First-principles data

## Ni (space group Fm-3m)
r²SCAN results
shear modulus of elasticity: 110 GPa
E-modulus: 283 GPa
measured: shear modulus = 78 GPa (fcc), Young's modulus = 205 GPa (fcc, 288 K)

## CuGe₄O₁₂Y₂ (space group P-1)
r²SCAN+U results
shear modulus of elasticity: 44 GPa
E-modulus: 115 GPa

## CaSiZn (space group P6₃/mmc)
r²SCAN results
shear modulus of elasticity: 49.5 GPa
E-modulus: 117 GPa

## Co₃Ga₂V₃ (space group Pn-3m)
r²SCAN results
shear modulus of elasticity: 98 GPa
E-modulus: 251 GPa

## Rb4OBr2 (space group I4/mmm)
r²SCAN+rVV10 results
shear modulus of elasticity: 7 GPa
E-modulus: 19 GPa

## AgAlS₄Zn₂ (space group I-4)
r²SCAN results
shear modulus of elasticity: 28 GPa
E-modulus: 75 GPa

## cubic cadmium(II) fluoride
r²SCAN results
shear modulus of elasticity: 35 GPa
E-modulus: 94 GPa
measured: shear modulus = 33 GPa

## CdGa4As4S (space group R3m)
r²SCAN results
shear modulus of elasticity: 40 GPa
E-modulus: 100 GPa

## defect chalcopyrite cadmium thiogallate
r²SCAN results
shear modulus of elasticity: 23 GPa
E-modulus: 59 GPa

## kagome iron monostannide (space group P6/mmm)
r²SCAN results
shear modulus of elasticity: 52 GPa
E-modulus: 133 GPa

## dititanium nitride (space group P4/nmm)
r²SCAN results
shear modulus of elasticity: 118 GPa
E-modulus: 296 GPa

## Ti4ON3 (space group Pm-3m)
r²SCAN results
shear modulus of elasticity: 177 GPa
E-modulus: 440 GPa

## AuCaTl (space group Cmcm)
r²SCAN results
shear modulus of elasticity: 14 GPa
E-modulus: 39 GPa

## Ca3Ga3N5 (space group P-1)
r²SCAN results
shear modulus of elasticity: 51 GPa
E-modulus: 132 GPa

## Ca₂F₂O₂ (space group C2/m)
r²SCAN results
shear modulus of elasticity: 45 GPa
E-modulus: 116 GPa

## double perovskite Ba2MgWO6 (space group Fm-3m)
r²SCAN results
shear modulus of elasticity: 82 GPa
E-modulus: 205 GPa

## CaRuO4 (space group Pbcn)
r²SCAN results
shear modulus of elasticity: 22 GPa
E-modulus: 61 GPa

## CaGe4O9 (space group C2)
r²SCAN results
shear modulus of elasticity: 55 GPa
E-modulus: 145 GPa

## eta-manganese(II) nitride
r²SCAN results
shear modulus of elasticity: 93 GPa
E-modulus: 228 GPa

## AgAsCaO₄ (space group Cmcm)
r²SCAN results
shear modulus of elasticity: 38 GPa
E-modulus: 101 GPa

## CGa₂V₃ (space group P4₁32)
r²SCAN results
shear modulus of elasticity: 125 GPa
E-modulus: 311 GPa

## CeNd₂Os₂ (space group Immm)
GGA-PBEsol results
shear modulus of elasticity: 37 GPa
E-modulus: 99 GPa

## Ag₂MgSSe₃Si (space group Cm)
r²SCAN results
shear modulus of elasticity: 16 GPa
E-modulus: 43 GPa

## AsIrTe (space group P2₁3)
r²SCAN results
shear modulus of elasticity: 102 GPa
E-modulus: 251 GPa

## Sn2H3CPO3Cl2 (space group P-1)
r²SCAN+rVV10 results
shear modulus of elasticity: 12 GPa
E-modulus: 29 GPa

## Li₄N₂Zn (space group R-3m)
r²SCAN results
shear modulus of elasticity: 48 GPa
E-modulus: 118 GPa

## B2 CoTi (space group Pm-3m)
r²SCAN results
shear modulus of elasticity: 90 GPa
E-modulus: 227 GPa
measured: shear modulus = 54 GPa, Young's modulus = 143 GPa

## antiperovskite AlCY₃
r²SCAN results
shear modulus of elasticity: 70 GPa
E-modulus: 163 GPa

## GaMgO₄V (space group Imma)
r²SCAN+U results
shear modulus of elasticity: 74 GPa
E-modulus: 195 GPa

## SnV2O6 (space group P-31m)
r²SCAN results
shear modulus of elasticity: 113 GPa
E-modulus: 291 GPa

## Sc2O2Se (space group P63/mmc)
r²SCAN results
shear modulus of elasticity: 72 GPa
E-modulus: 183 GPa

## D019 AlMg₃
r²SCAN results
shear modulus of elasticity: 16 GPa
E-modulus: 44.1 GPa